DFT results

At the PET-OMat-S (machine-learned potential) level, the chromium cobalt palladium nitride CrCo2PdN (P4/mmm, tetragonal) (+2.4% uniaxial deformation along [001]) shows a volume of 11.2 Å³ per atom.

According to HSE, the mercury lead telluride HgPbTe2 (P-4m2, tetragonal) has a volume of 41.6 Å³ per atom.

According to MACE-MPA-0 (machine-learned potential), the zirconium oxide Zr5O8 (R-3m, rhombohedral) (remark: doubtful: it relaxed to a cell whose proportions differ from the given one's by over 8%) has a volume of 14.0 Å³ per atom.

At the r²SCAN level, cubic CdCsCl3 shows a volume of 29.1 Å³ per atom. Measurements on CdCsCl3 (Pm-3m) find a volume of 28.12 Å³/atom (diffraction).

At the MACE-MPA-0 (machine-learned potential) level, the indium gold antimonide InAu2Sb (Pm, monoclinic) shows a volume of 22.7 Å³ per atom.

According to r²SCAN, Sb5BP6 (C2/m, monoclinic) has a volume of 23.2 Å³ per atom.

At the HSE level, the Au-Pd-In compound AuPd4In (Cmmm, orthorhombic) (remark: doubtful: it relaxed to a cell whose proportions differ from the given one's by over 8%) shows a volume of 16.1 Å³ per atom.

According to rVV10, C6H6BIO2 (P-1, triclinic) has a volume of 11.7 Å³ per atom. As measured, it has a volume of 12.37 Å³/atom (193 K, diffraction).

According to GGA-PBEsol, GaZn2PN4 (I-4, tetragonal) has a volume of 10.6 Å³ per atom.

At the HSE level, Mo2Ta3CN4 (P3m1, trigonal) shows a volume of 10.4 Å³ per atom.

At the HSE level, the aluminum bismuth oxide AlBiO3 (C2/m, monoclinic) shows a volume of 12.2 Å³ per atom.

At the OFR2 level, ordered In0.5Ga0.5Bi (Pmm2, orthorhombic) shows a volume of 27.3 Å³ per atom.

According to rVV10, C12H4N2Se2 (P-1, triclinic) has a volume of 12.7 Å³ per atom.

At the HSE level, the Mg-Y compound MgY2 (I4/mmm, tetragonal) shows a volume of 29.8 Å³ per atom.

At the GGA-PBEsol level, the Mg-Hf-Sc compound Mg2Hf2Sc (I4/mmm, tetragonal) shows a volume of 21.6 Å³ per atom.

According to PET-MAD-S 1.6 (machine-learned potential), Zr4C2AsSe (P-6m2, hexagonal) has a volume of 16.4 Å³ per atom.

At the GGA-PBEsol level, BaCaHgP2 (Cmc21) shows a volume of 25.5 Å³ per atom.

According to PET-OMat-S (machine-learned potential), the iron indium tantalum oxide Fe2InTaO6 (R3, rhombohedral) has a volume of 12.0 Å³ per atom.

According to MACE-MPA-0 (machine-learned potential), Ag2CoSnS4 (I-4) has a volume of 22.8 Å³ per atom.

At the GGA-PBEsol level, ordered Zr0.5Ti0.5Co (P4/mmm, tetragonal) (33% unlike-species pairs, P4/mmm ordering) shows a volume of 13.9 Å³ per atom.

According to PET-MAD-S 1.6 (machine-learned potential), Ti2NbNi3Cu3Al3 (Imm2) (at 10 GPa) has a volume of 12.3 Å³ per atom.

At the MACE-MPA-0 (machine-learned potential) level, A15 Mo3Pt (Pm-3n) shows a volume of 15.7 Å³ per atom. Experimentally, it has a volume of 15.50 Å³/atom (diffraction).

According to HISS, the Ca-Ag-Ga compound Ca3Ag2Ga (P4/mmm, tetragonal) (ε_biax = -2% in the (100) plane) has a volume of 25.5 Å³ per atom.

At the GGA-PBEsol level, Cu2GeSe3 (Cmc21, orthorhombic) (ε_biax = -0.5% in the (010) plane) shows a volume of 21.2 Å³ per atom. As measured, unstrained Cu2GeSe3 (Cc) has a volume of 21.48 Å³/atom (293 K, diffraction).

According to GGA-PBEsol, the Sc-Co-Pb compound Sc5Co4Pb (P4/mmm, tetragonal) has a volume of 16.5 Å³ per atom.

At the r²SCAN level, orthorhombic tridymite (SiO2) (C2221) shows a volume of 14.9 Å³ per atom. Experimentally, it has a volume of 15.08 Å³/atom (diffraction).

At the r²SCAN level, the tantalum silicide Ta3Si (I-4, tetragonal) shows a volume of 16.8 Å³ per atom.

According to PET-OMat-S (machine-learned potential), BiK3As6Se12 (P-3, trigonal) has a volume of 31.5 Å³ per atom.

At the GGA-PBEsol level, the Mo-Fe compound MoFe3 (Pm-3m, cubic) shows a volume of 11.3 Å³ per atom.

According to GGA-PBEsol, CuAlSe2 (Fdd2) has a volume of 21.3 Å³ per atom. When CuAlSe2 (I-42d) is measured, the volume is 21.54 Å³/atom (diffraction).

According to r2SCAN+rVV10, HRhS2 (Pmn21, orthorhombic) has a volume of 15.7 Å³ per atom.

At the LDA level, the Ta-Co compound TaCo (Pm-3m, cubic) (remark: not the ground state; doubtful) shows a volume of 13.5 Å³ per atom.